Simulation summary

Q: What does PBEsol give for Li2Ta2Mo3Si2N10 (R3m)?
A: The volume is 10 Å³/atom.

Q: What does r2SCAN give for intermetallic RuBe2 (P-62m)?
A: The volume is 11 Å³/atom.

Q: What does r2SCAN give for Nd2O3 (Pnma) (no spin)?
A: The volume is 15 Å³/atom.
When Nd2O3 (P321) is measured, the volume is 15.35 Å³/atom (diffraction).

Q: What does r2SCAN give for barium molybdenum oxide (BaMo2O5) (P2/m)?
A: The volume is 12 Å³/atom.

Task: estimate the r2SCAN result for nickel indium rhodium oxide (Ni2InRhO6) (R3).
Answer: volume 10 Å³/atom

Q: What does r2SCANh give for molybdenum oxide (Mo2O3) (R-3c)?
A: The volume is 11 Å³/atom.

Task: estimate the r2SCAN result for Sr5Tl3H (I4/mcm).
Answer: volume 34 Å³/atom

Q: What does r2SCAN give for ZrTe2O8 (P2/c)?
A: The volume is 13 Å³/atom.